Computed values

At the r2SCAN level, ordered HgIn0.5Al0.5I2 [P1] shows a volume of 40.4 Å³/atom.
At the vdW-DF3-opt1 level, layered hexagonal MgMoN2 (+3% biaxial strain in the (10-10) plane) shows a volume of 10.1 Å³/atom. Measurements on unstrained MgMoN2 (P63/mmc) find a volume of 9.68 Å³/atom (298 K, diffraction).
At the BEEF-vdW level, NiPtAl4 [P4/mmm] shows a volume of 16.5 Å³/atom.
At the HSE06 level, WMn2 [Fd-3m] shows a volume of 11.9 Å³/atom.
According to PET-OMat-S (machine-learned potential), FeGa2Te4 [P-42m] (-2.4% uniaxial strain along [001]) (remark: not the ground state) has a volume of 30.9 Å³/atom.
At the PET-OMAD-S (machine-learned potential) level, In2Ga2AlP5 [R3m] shows a volume of 22.3 Å³/atom.
According to PBEsol, ordered Mg0.75Cd0.25S0.25Se0.25Te0.5 [Cm] has a volume of 28.9 Å³/atom.
At the r2SCAN level, K2NiF4-type dibarium stannate (+1.6% biaxial strain in the (001) plane) shows a volume of 16.8 Å³/atom. Experiment gives unstrained Ba2SnO4 (I4/mmm) a volume of 16.17 Å³/atom (diffraction).
According to HSE06, SrNi4O8 [R-3m] has a volume of 12.7 Å³/atom.
At the PBE0 level, ScBiO3 [Cc] (+3% biaxial strain in the (001) plane) shows a volume of 14.4 Å³/atom. In the lab, unstrained ScBiO3 (C2) shows a volume of 13.73 Å³/atom (diffraction).
At the PET-OMat-S+D3(BJ) (machine-learned potential) level, Li4CuNBrCl [Imm2] shows a volume of 15.5 Å³/atom.
According to r2SCAN, MoTaNb2C2 [P3m1] has a volume of 13.6 Å³/atom.
At the r2SCAN level, Cd3AlB8 [P6/mmm] shows a volume of 10.5 Å³/atom.
According to rSCAN, Li2BaS2 [I4/mmm] has a volume of 20.2 Å³/atom.
According to r²SCAN-L, LaNiGe2Sn [I4mm] has a volume of 20.8 Å³/atom.
According to r²SCAN-L, ordered Ba0.5Sr0.5F [R-3m] (+3% biaxial strain in the (0001) plane) has a volume of 29.2 Å³/atom.
According to PBE0, Mg3SOSe [Cc] has a volume of 19.3 Å³/atom.
According to PBEsol, CsNa2As [Fm-3m] has a volume of 28.1 Å³/atom.
According to r²SCAN+D3(BJ), AgAuBr4 [C2/c] has a volume of 27.8 Å³/atom.
At the optB88-vdW level, TiLi [P4/nmm] shows a volume of 18.3 Å³/atom.
According to PBEsol, Ga2SeTe2 [Cm] has a volume of 28.9 Å³/atom.
According to SevenNet-0 (machine-learned potential), PdAu2Sn4 [R-3m] (remark: doubtful: it relaxed to a cell whose proportions differ from the given one's by over 8%) has a volume of 23.9 Å³/atom.
At the PBEsol level, CaScNi2As2 [P-3m1] shows a volume of 17.1 Å³/atom.
At the LDA level, ordered ScClI1.5Br0.5 [P1] shows a volume of 31.4 Å³/atom.
According to HSE12s, RhPtO2 [R-3m] has a volume of 11.6 Å³/atom.
At the PET-MAD-S 1.6 (machine-learned potential) level, MgAu2ZnGa [P3m1] shows a volume of 18.3 Å³/atom.
According to r2SCAN, ordered Ga0.5Al0.5As0.5P0.25Sb0.25 [P2] has a volume of 23.7 Å³/atom.
At the r2SCAN level, Cs2CdS2 [Ibam] shows a volume of 35.3 Å³/atom.
At the PET-OMat-S (machine-learned potential) level, Ti2NbIn [Fm-3m] shows a volume of 18.2 Å³/atom.
According to PET-OMAD-S (machine-learned potential), Mo2Ga2C [P63/mmc] has a volume of 14.2 Å³/atom.
At the HSEsol level, HgZn3S2Te2 [P3m1] shows a volume of 24.8 Å³/atom.
According to PBEsol, Hf3VC4 [I4/mmm] has a volume of 11.4 Å³/atom.